B2AlAs3 (Imm2, No. 44) by SevenNet-l3i5 (machine-learned potential) → Voigt–Reuss–Hill shear modulus 43.69 GPa, E_VRH 109.9 GPa, Poisson's ratio (Voigt–Reuss–Hill average) 0.258, calculated Vickers hardness (empirical relation) 6.597 GPa, longitudinal wave velocity of the polycrystalline aggregate 5.347 km/s, polycrystalline transverse sound velocity 3.054 km/s
NaAuTe (P63/mmc), +1% uniaxial strain along [0001] by MACE-MPA-0 (machine-learned potential) (remark: without LO-TO splitting) → top zone-centre optical mode 142 1/cm
L12 ScPt3 by DFT (PBE) → DOS within ~0.2 eV of EF 0.654 states/eV per atom, average Fermi velocity 3.964 10⁵ m/s
Li5HfNAs2 (P4/mmm) by r2SCAN meta-GGA → cell volume per atom 15 Å^3/atom
AgBiPCl (Pmn2_1, No. 31), uniaxial strain ε = -0.75% along [100] by PBE+D3(BJ) → maximum first-shell bond length around bismuth 3.196 angstrom, mean lateral strain ε_lat 0.255 %
Ta5WN6 (Cm, No. 8) by DFT (PBE) → DOS within ~0.4 eV of EF 0.251 states/eV per atom
RhPtAl2 (P4/mmm, No. 123), biaxially strained by -0.75% in the (001) plane by r2SCAN meta-GGA → DOS within ~0.2 eV of EF 0.403 states/eV per atom, average Fermi velocity 5.851 10⁵ m/s, elastic strain energy 1.776 meV atom⁻¹, average in-plane normal stress (+ tensile, − compressive) -2.898 GPa
ordered In0.5Ga0.5N (Cm, No. 8) by DFT-LDA (remark: doubtful: it includes the strain energy of another functional's geometry) → heat of formation -0.5 eV atom⁻¹
tin antimonide (P6/mmm, No. 191), at a pressure of 3 GPa by DFT-LDA → DOS within ~0.2 eV of EF 0.474 states/eV per atom, average Fermi velocity 14.20 10⁵ m/s
MgPb3O4 (I4mm, No. 107), (001) biaxial strain, ε∥ = +2.25%, ε⊥ = 0 by HSEsol → theoretical direct gap Eg,dir 3.122 eV
orthorhombic strontium zirconate (Pnma, No. 62), uniaxial strain ∥ [010]: -3%, transverse dimensions constant by r2SCAN meta-GGA (remark: doubtful) → harmonic average of the effective mass of holes over crystal directions 3.142 m0
WMoSe4 (P-6m2) by rSCAN (remark: doubtful: it includes the strain energy of another functional's geometry) → heat of formation -0.7 eV atom⁻¹
SnPt3SSe7 (P3m1, No. 156), biaxially strained by +0.8% in the (0001) plane by PBE+D3(BJ) → a-axis length 3.801 angstrom, lattice parameter c 20.09 angstrom, mass density 8.516 g/cm^3, average nearest-neighbor distance 2.563 angstrom, shortest bond length from Se to its first coordination sphere 2.528 angstrom, maximum first-shell bond length around selenium 2.719 angstrom
YTaCu2Si4 (P4mm, No. 99) by DFT (PBE) → DOS within ~0.2 eV of EF 0.282 states/eV per atom
ordered CuTe0.5Se0.5 (P-6m2, No. 187) by DFT (PBE) → a-axis length 4.053 angstrom, lattice parameter c 5.368 angstrom, mass density 7.257 g/cm^3, average nearest-neighbor distance 2.645 angstrom
Sr2NbZrO6 (P4/mmm, No. 123), at a pressure of 5 GPa by DFT (PBEsol) → change in cell volume -2.668 %
Mg2SnCdO4 (P4/mmm, No. 123) by DFT (PBEsol) → DOS within ~0.2 eV of EF 0.106 states/eV per atom
ordered Cd0.25Hg0.75S (P3m1, No. 156) by DFT (PBEsol) → mass density 6.893 g/cm^3, average nearest-neighbor distance 2.541 angstrom, a-axis length 4.157 angstrom, lattice parameter c 27.12 angstrom, average of the 4 shortest interatomic distances from the Hg site 2.550 angstrom
Al5InN4As2 (Cm, No. 8) by DFT (PBEsol) → DOS within ~0.4 eV of EF 0.049 states/eV per atom
Al2NBr (R3m, No. 160), at a pressure of 1 GPa by MACE-MPA-0 (machine-learned potential) → cell volume per atom 18 Å^3/atom
Zr2GeSiO8 (I-4, No. 82) by DFT (PBEsol) → cell volume per atom 10 Å^3/atom
SnSi5C6 (P3m1, No. 156), at a pressure of 6 GPa by DFT (PBEsol) → harmonic average of the effective mass of holes over crystal directions 0.616 m0
Co2WTeO8 (P2, No. 3) by r2SCAN+rVV10 → magnetic moment per atom 0.5 μB/atom
ordered Ga0.75Al0.25N (Cm, No. 8), biaxially strained by +2% in the (100) plane by DFT-LDA → cell volume per atom 11 Å^3/atom
Li3Bi (P63/mmc) by HSE06@PBE → theoretical direct gap Eg,dir 1.451 eV
LiCrS2 (P-3m1, No. 164) by LDA+U (remark: not the ground state) → magnetic moment per atom 0.8 μB/atom
InGa3Se2S2 (P3m1), -1.5% uniaxial strain along [1-100] by r2SCAN+D4 → elastic strain energy 1.585 meV atom⁻¹, uniaxial stress (tension positive) -1.389 GPa
Y3ReB7 (Cmcm, No. 63), biaxially strained by -2.4% in the (001) plane by PET-OMat-S (machine-learned potential) → cell volume per atom 11 Å^3/atom; vs experiment: unstrained Y3ReB7 (Cmcm): volume = 11.86 Å³/atom (diffraction)
NaScZr2O6 (Amm2, No. 38) by WC → theoretical energy band gap 3.1 eV
Cs2Sr2Cl3Br3 (P-4m2, No. 115) by DFT (PBE) → CBM effective mass 0.40 m0
ZnSnN2 (R3m), +2% biaxial strain in the (0001) plane by r2SCAN meta-GGA → elastic strain energy 10.55 meV atom⁻¹, average in-plane normal stress (+ tensile, − compressive) 6.165 GPa
rutile tin dioxide (P4_2/mnm, No. 136) by DFT (PBE) → cell volume per atom 13 Å^3/atom; vs experiment: volume = 11.97 Å³/atom (diffraction)